Simulation summary

The (111) face of red copper oxide (Pn-3m) (9.9-Å-thick slab) was studied in PBE+U, where its IP equals 4.93 eV. When it is measured, the ionisation energy is 5.78 eV ((111) face, 90 K, 6 eV laser photoemission).

Within PBEsol+SOC, the (100) face of cubic germanium(II) telluride (17.9-Å-thick slab) is found to have an IP of 4.31 eV.

Within DFT-PBEsol, the (001) surface of wolframite InTaO4 (P2/c) (7.8 Å film) is found to have an IP of 6.62 eV.

Within HSE06@PBE, the (110) face of B3 zinc monoxide (6.4-Å-thick slab) is found to have an IP of 7.42 eV. In the lab, ZnO (P63mc) shows an ionisation energy of 7.3 eV (n-type, depends on adsorbed gases).